Computed values

DFT-PBEsol run on T′-phase Sm2CuO4 finished: density of states within about 0.2 eV of the Fermi energy = 1.633 states/eV per atom, spin polarization near the Fermi level = 95.06 %, largest local magnetic moment (spin contribution) = 4.968 μ_B; vs experiment: ordered moment 0.37 μB (for Sm, roughly, by neutron diffraction)
PET-OMat-S (machine-learned potential) run on LaTiO2S in P4/mmm finished: C44 = 14.31 GPa, polycrystalline Poisson's ratio ν (Hill average) = 0.348
DFT-PBE run on CoC2N2S2, nanosheet, in-plane uniaxial ε = +6%, ⊥ shortest lattice translation, other dimensions kept constant finished: magnetization M = 0.1 Bohr magnetons per atom
DFT-PBEsol run on HfSnO4 in P21/m, -0.5% biaxial strain in the (010) plane finished: calculated minimum direct energy gap = 2.744 eV